Computed values

[DFT-PBE] GeSb2S2Te2 [R3m], sheet, 2 layers (remark: doubtful): electron affinity χ = 5.07 eV
[PBE+D4] (100) tetragonal Ga5P3As2 surface [I-4m2], 4.0 Å thin film: electron affinity χ = 3.59 eV
[DFT (r2SCAN)] CdPdO2 [Pmna], (110) surface, 5.3 Å film: electron affinity χ = 4.33 eV
[DFT (LDA)] zinc-blende GaP [F-43m], (110) surface, 7.7 Å film: electron affinity χ = 4.39 eV [experiment: electron affinity = 3.74 eV ((110) face, photoemission ionisation energy less the band gap)]
[DFT (LDA)] 4H-SnS2 [P63mc], sheet, 4 layers (remark: doubtful): electron affinity χ = 5.66 eV [experiment: SnS2 (P-3m1): electron affinity = 4.24 eV]
[PBE0@PBE] (001) B1 aluminum nitride surface, 10.1 Å thin film: electron affinity χ = 0.86 eV [experiment: AlN (P63mc): electron affinity = 1.9 eV]
[HSE03] Al5GaSe6, sheet (remark: doubtful): electron affinity χ = 3.59 eV
[DFT-PBEsol] (10-10) wurtzite boron phosphide surface, 11.0 Å thin film: electron affinity χ = 4.55 eV
[DFT-PBE] (010) monoclinic In3Al2As4Sb surface [Cm], 6.4 Å thin film: electron affinity χ = 4.73 eV
[DFT (r2SCAN)] (0001) α-quartz silicon dioxide surface, 12.7 Å thin film: electron affinity χ = 4.46 eV [experiment: SiO2 (phase not stated): electron affinity = 0.9 eV]
[r2SCAN+D3(BJ)] monoclinic W3S3TeSe2 [Cm], sheet, number of layers: 2 (remark: doubtful): electron affinity χ = 5.26 eV
[PBE+D3(BJ)] MoSSe [P-3m1], sheet, 3 layers (remark: doubtful): electron affinity χ = 4.52 eV